With hybrid DFT (HSE06), we obtain for LiTiTe2 (P-3m1, No. 164) (at the lattice parameters of LiScTe2) a net spin moment of 0.25 Bohr magnetons per atom.
Calculations on CrSiTe3 (R-3, No. 148) (+2.4% axial strain in the [1-100] direction) with HISS yield a net spin moment of 0.60 Bohr magnetons per atom. Experiment gives unstrained CrSiTe3 (R-3) a saturation moment per atom of 0.572 μB (single crystal, 2 K, SQUID magnetometry).
Calculations on SrCrF6 (P312, No. 149) (at the lattice parameters of SrMoF6) with DFT (r2SCAN) yield a net spin moment of 0.25 Bohr magnetons per atom.
Calculations on VReS3Te (P3m1) (on the lattice of MoReS3Te) with r2SCAN+D3(BJ) yield a net spin moment of 0.21 Bohr magnetons per atom.
Calculations on Ti6WO12 (R-3, No. 148) with DFT (r2SCAN) (remark: doubtful: two programs disagree under PBEsol) yield a net spin moment of 0.32 Bohr magnetons per atom.
With hybrid DFT (HSE06), we obtain for Ru2Ir2Co (Immm) a net spin moment of 0.72 Bohr magnetons per atom.
With DFT (r2SCAN), we obtain for NbFe4Au (F-43m, No. 216) (at the lattice parameters of ZrFe4Au) a net spin moment of 1.50 Bohr magnetons per atom.
With DFT-PBEsol, we obtain for Sr2LaRuO6 (P-1) (remark: not the ground state) a net spin moment of 0.30 Bohr magnetons per atom.